formula  space group  system  experimental value  functional  remark  result
In1 O3 Sc1  R3c, no. 161  -  -  LDA  -  wavenumber of the lowest-lying optical phonon at the Brillouin zone centre (negative if imaginary) 146.4 cm⁻¹; average ε_∞ 4.755; long-wavelength index of refraction (isotropic average) 2.181; optical anisotropy Δn (n_e − n_o) -0.070
Mo1 Si4 W1  C2/m, no. 12  neutral Mo antisite on the W site, 36-atom supercell  -  PBEsol  -  mean density of states in a window of roughly ±0.4 eV centred on E_F 0.122 states/eV per atom
monoclinic InGaO3  C2/m  neutral O vacancy (site 1 of 3), 30-atom cell, from the pure elements  -  SevenNet-l3i5 (machine-learned potential)  -  ΔE_f 4.15 eV
monoclinic ZrO2  -  substitutional N on the O site (4-fold site), 1 out of 16  -  PBE  -  total spin moment m_s of the cell 0.999 μB
Al9 Nb3 Ti4  P4/mmm, no. 123  neutral Ti antisite on the Nb site (site 1 of 2), relative to the pure elements, supercell of 32 atoms  -  PBEsol  -  ΔE_f -0.28 eV
Hf1 Se2 Te2 Zr1  Cm, no. 8  ultrathin sheet, 1-layer  -  PBE+D3(BJ)  -  mean distance to the closest neighbouring atom 2.737 Å; thickness d from the bottommost to the topmost atom 3.393 Å; lattice parameter a 3.821 Å; b lattice parameter 6.608 Å
NbMoSe4  P-6m2  W substituting for Mo, 1 in 4  -  PBE+D3(BJ)  -  lattice parameter a 3.360 Å; c-axis lattice parameter 12.32 Å; average nearest-neighbor distance at the 6-coordinate dopant site 2.540 Å; relative change in volume per atom 0.343 %
As3 Ga5 P2  Imm2, no. 44  -  -  MACE-MPA-0 (machine-learned potential)  without LO-TO splitting  highest optical phonon frequency at Γ 342 cm⁻¹
stishovite (SiO2)  P42/mnm  (100) surface, 6.3 Å film  bulk SiO2 (P42/mnm): optical gap = 8.75 eV (single crystal, 290 K, optical absorption threshold)  revPBE  -  theoretical smallest valence-to-conduction band gap at the same k-point 4.723 eV
LaPd2Sb2  P4/nmm  (100) surface, 9.3 Å film  -  r2SCAN  -  surface energy per unit area 0.79 J/m^2
Cd1 Hg1 Te3 Zn1  Imm2, no. 44  (100) face, 9.0 Å thick layer  -  PBEsol  -  ionisation energy 5.07 eV
GaAl3  P21/m  (100) surface, 6.6 Å film  -  PET-OMat-S (machine-learned potential)  -  surface energy per unit area 0.63 J/m^2
As1 Ce1 Ga1 Ni2  Fmm2, no. 42  -  -  PBE  -  mean density of states in a window of roughly ±0.4 eV centred on E_F 1.647 states/eV per atom
Bi3 Se4  R-3m, no. 166  -  -  LDA  -  mean density of states in a window of roughly ±0.2 eV centred on E_F 0.389 states/eV per atom
Co2 Fe1 Pd2  C2/m, no. 12  -  -  PBEsol  -  mean density of states in a window of roughly ±0.2 eV centred on E_F 0.967 states/eV per atom; DOS spin polarization near E_F -71.27 %; maximum site-projected spin moment 2.833 μB
Ag2 Ge1 La6 S14 Si1  P3, no. 143  -  -  r2SCAN  -  hole eff. mass (directional harmonic avg.) 1.190 mₑ; E_mix (ref. La3AgSiS7 and La3AgGeS7, both P63) 0.194 meV atom⁻¹
Al1 N4 Sc3  C2/m, no. 12  (010) face, 6.2 Å thick layer  -  r2SCAN  -  ionisation energy 3.60 eV
Al3 As2 Y2  C2/m, no. 12  (001) face, 21.0 Å thick layer  -  PBEsol  -  mean distance to the closest neighbouring atom 2.727 Å; slab thickness between the outermost nuclei 19.17 Å; closest atom–atom distance 2.595 Å
Ge3 S2 Se1 Sn3 Te3  Cm, no. 8  (010) face, 6.2 Å thick layer  -  HSE06@PBE  -  theoretical smallest valence-to-conduction band gap at the same k-point 0.939 eV
In  I4/mmm  (001) surface, 6.9 Å film  -  PBE  -  slab thickness between the outermost nuclei 4.514 Å
In1 N3 Sc1 Y1  P3m1, no. 156  (11-20) face, 8.4 Å thick layer  -  HSE06  -  theoretical smallest valence-to-conduction band gap at the same k-point 1.553 eV
S1 Se1 W1  Cm, no. 8  ultrathin sheet, 2 layers thick  -  PET-OMAD-S+D3(BJ) (machine-learned potential)  -  cleavage energy 0.92 J/m^2
Al2 Rh1 Ru1  P4/mmm, no. 123  (110) face, 4.2 Å thick layer  -  PW91  -  mean density of states in a window of roughly ±0.2 eV centred on E_F 0.966 states/eV per atom
Al8 C4 O1 S3  R3m, no. 160  -  -  r2SCAN  doubtful: it includes the strain energy of another functional's geometry  E_mix (ref. Al2CO and Al2CS, both R3m) -3.716 meV atom⁻¹
GeC  Imm2  neutral H interstitial, 30-atom cell  -  GFN1-xTB (tight binding)  -  mean density of states in a window of roughly ±0.4 eV centred on E_F 0.225 states/eV per atom
PdTe2  Pa-3  As substituting for Te, 1 in 16  -  r²SCAN+rVV10  doubtful: it includes the strain energy of another functional's geometry  substitution energy 0.26 eV
Ca2 Cl1 Sb1  P3m1, no. 156  -  -  PBEsol  -  lattice parameter a 4.572 Å; c-axis lattice parameter 7.289 Å; ρ_calc 2.987 g cm⁻³; mean distance to the closest neighbouring atom 2.866 Å; closest atom–atom distance 2.714 Å
Cu3Au-type PtNi3  -  -  saturation moment per atom = 0.38 μB (Cu3Au type (L1_2), ordered, annealed, ordered; extrapolated to 0 K)  TPSS  -  total magnetic moment per atom 0.61 μ_B/atom
Ni1 Ru1  R-3m, no. 166  -  -  PBE  -  lattice parameter a 2.619 Å; c-axis lattice parameter 12.62 Å; ρ_calc 10.61 g cm⁻³; mean distance to the closest neighbouring atom 2.591 Å; closest atom–atom distance 2.591 Å
As  Cmce, no. 64  ultrathin sheet, 1-layer  -  r²SCAN+D4  -  EA 3.85 eV
Al2 Ga1 In1 O6  R3, no. 146  -  -  HSE06@PBE  -  theoretical widest gap in the density of states around E_F 4.619 eV; theoretical HOMO-LUMO gap 4.619 eV
Mo1 N2 W1  P-3m1, no. 164  -  -  PBE  -  mean density of states in a window of roughly ±0.2 eV centred on E_F 0.431 states/eV per atom; average Fermi velocity 7.496 10⁵ m/s